Q: What does r2SCANh give for Mg15Zn8SnSe16S8 in P1?
A: The atomic volume is 24.1 Å³/atom.

Q: What does r²SCAN give for GaPt2Mg2 in P-3m1, No. 164?
A: The atomic volume is 17.6 Å³/atom.

Q: What does PBEsol give for GaSc6S4 in Cmcm, No. 63?
A: The atomic volume is 18.2 Å³/atom.

Q: What does r²SCAN give for Ta5HfC6 in C2/m, No. 12?
A: The atomic volume is 11.3 Å³/atom.

Q: What does PBEsol give for D019 Ir3W in P63/mmc, No. 194?
A: The atomic volume is 14.3 Å³/atom.
Experimentally, it has a volume of 14.35 Å³/atom (diffraction).

Q: What does r²SCAN give for ZnMoTi2 in Fm-3m, No. 225?
A: The atomic volume is 15.5 Å³/atom.

Task: estimate the r2SCANh result for Al15GaCu16Se16S16 in C2, No. 5.
Answer: atomic volume 19.9 Å³/atom

Task: estimate the r²SCAN result for Zn4CdO5 in Cmc21, No. 36.
Answer: atomic volume 12.6 Å³/atom